Computed values

[DFT (r2SCAN)] Rh₃Pd(101) surface [P4/mmm]: γ_surf = 2.31 J m⁻²
[r2SCAN+rVV10, under hydrostatic pressure] Zn₂SeS [P3m1]: B (hydrostatic compression) = 73 GPa
[hybrid DFT (HSE06)] BaLaGaO₄ [P2₁2₁2₁]: theoretical smallest valence-to-conduction band separation at the same k-point = 5.70 eV, theoretical band gap with SOC = 5.68 eV, D_calc = 6.35 g/cm^3, E_hull (compound itself excluded from the hull) = -1 meV/atom
[DFT (r2SCAN)] MnBe8Sn3Si4P16 [I-4]: atomic volume = 18.0 Å^3/atom
[r2SCAN+D4] Nb₅Se₂ [I4/mmm]: D_calc = 7.76 g/cm^3, E_hull (compound itself excluded from the hull) = 12 meV/atom, electronic DOS g(EF) = 0.64 per eV per atom
[r2SCAN+rVV10] La₃AcO₄Cl₄ [Pmm2]: D_calc = 5.93 g/cm^3, E_hull (compound itself excluded from the hull) = 3 meV/atom, E_coh = 6.35 eV atom⁻¹
[r2SCAN+U] CaLaFeSbO6 [P1]: bulk elastic modulus = 147 GPa
[r2SCAN+U] Ga₈CrV₇O₂₄ [P-3m1]: atomic volume = 10.3 Å^3/atom
[an estimate of Ce³⁺'s light (r2SCAN+U ΔSCF and a learned potential's force constants, scaled to measurement)] Gd3AlO6 [Cmc21]: estimated Ce³⁺ 5d→4f emission energy = 2.52 eV
[hybrid DFT (HSE06)] Ba₂PbTeO₆ [C2/m]: theoretical bandgap energy = 3.10 eV
[HSEsol] KBiO₂ [C2/c]: theoretical bandgap energy = 2.66 eV
[DFT (PBEsol)] TiCoNi₂ [Amm2]: D_calc = 8.30 g/cm^3, E_hull (compound itself excluded from the hull) = 18 meV/atom, electronic DOS g(EF) = 0.75 per eV per atom
[r2SCAN+rVV10] NaSnN(10-10) surface [P6₃mc]: ionization energy = 3.45 eV
[HSE06+D3] Ga2BiP [I-42d]: atomic volume = 24.3 Å^3/atom
[hybrid DFT (HSE06)] orthorhombic Ca₃Mn₂O₇ [Cmc2₁]: atomic volume = 11.0 Å^3/atom; vs lab value: volume 11.10 Å³/atom (298 K, diffraction)
[DFT (r2SCAN)] Cu₃Au₄In(114) surface [I4/mmm]: γ_surf = 0.94 J m⁻²
[r2SCAN+rVV10] La₄Sb₃O₄(001) surface [I4/mmm]: workfunction = 4.63 eV
[DFT (r2SCAN)] MnFe₆Ge [Fm-3m]: mean E_vac for a set of vacancies = 1.60 eV
[r2SCAN+rVV10] CuAl₃₁Bi₁₆P₁₆ [C2]: D_calc = 4.87 g/cm^3, E_hull (compound itself excluded from the hull) = 103 meV/atom, E_coh = 3.67 eV atom⁻¹
[r2SCAN+rVV10] Na₂MgAlF₇ [Imma]: bulk elastic modulus = 74 GPa
[DFT (r2SCAN)] ZrCuGa₂ [P4/mmm]: D_calc = 7.64 g/cm^3, E_hull (compound itself excluded from the hull) = 23 meV/atom, E_coh = 4.29 eV atom⁻¹, electronic DOS g(EF) = 0.32 per eV per atom
[r2SCAN+U] Ba15Cu8ScO24 [P1]: ΔHf = -2.28 eV atom⁻¹
[r2SCAN+U] Sr₁₆MnV₇O₃₂ [C2/m]: D_calc = 5.21 g/cm^3, E_hull (compound itself excluded from the hull) = 9 meV/atom
[DFT (r2SCAN)] Sr₇PbTa₁₆O₄₈(010) surface [Cm]: γ_surf = 1.27 J m⁻²
[DFT (r2SCAN)] Al₅C₃N [P6₃/mmc]: D_calc = 3.08 g/cm^3, E_hull (compound itself excluded from the hull) = 47 meV/atom, E_coh = 5.55 eV atom⁻¹; vs lab value: Al5C3N (P63mc): density 3.039 g/cm³ (X-ray density, X-ray diffraction)
[r2SCAN+rVV10] Rb₃As₂Cl₉ [Pnma] (remark: without LO-TO splitting): ω_max(Γ) = 335 cm-1
[r2SCAN+rVV10] Mg₄RuIn₈Sn₃As₁₆ [I-4m2]: theoretical bandgap energy = 0.59 eV
[r2SCAN+rVV10] Ce₂Te₅ [Cmcm]: D_calc = 6.96 g/cm^3, E_hull (compound itself excluded from the hull) = 4 meV/atom, E_coh = 4.35 eV atom⁻¹, electronic DOS g(EF) = 0.33 per eV per atom
[DFT (r2SCAN)] TcGaSi [I4/mmm]: bulk elastic modulus = 160 GPa
[HSE06+MBD-FI (on r2SCAN+rVV10's structures, with its gain from restacking)] Nb₃Te₄Se₂ [C2/m], scheme: MBD-FI, parts: layers: HSE06+MBD-FI exfoliation energy = 25.43 meV/Å^2
[r2SCAN+rVV10] Ba(C₃H₂O₃N₃)₂·2H₂O [P-1]: ε_STH − ε_VBM = 2.05 eV, energy gain upon hole self-trapping = 0.906 eV
[DFT (r2SCAN)] Ti₈Ga₄CN₃ [P-3m1]: total magnetic moment per atom = 0.00 μB/atom